Within r2SCAN, chalcopyrite MgSiP2 (110) (space group #122) is found to have an ionization energy of 5.64 eV.
TiMoGa2Ge2 (space group P1) was studied in r2SCAN, where its magnetic moment equals 0.00 μB per atom.
SnSr2Se5 (space group #18) was studied in r²SCAN+rVV10, where its volume equals 27.0 Å³ per atom. Measurements on SnSr2Se5 (P21212) find a volume of 26.77 Å³/atom (293 K, diffraction).
Within r2SCAN, NiRb2As2 (space group #63) is found to have a bulk modulus of 22 GPa.
Y2S3 (space group #166) was studied in evGW0 from r²SCAN, where its least direct gap by evGW0 equals 4.42 eV. When Y2S3 (monoclinic, P21/m) is measured, the band gap is 2.58 eV.
Within r²SCAN+rVV10, K2SbOF5 (001) (space group #12) is found to have an ionization energy of 6.43 eV.
The (110) surface of BaSrAlNbO6 (space group F-43m) was studied in r2SCAN, where its surface energy equals 1.28 J/m².
Ruddlesden–Popper SnCs2I2Cl2 (space group #139) was studied in r²SCAN+rVV10, where its bulk modulus equals 18 GPa.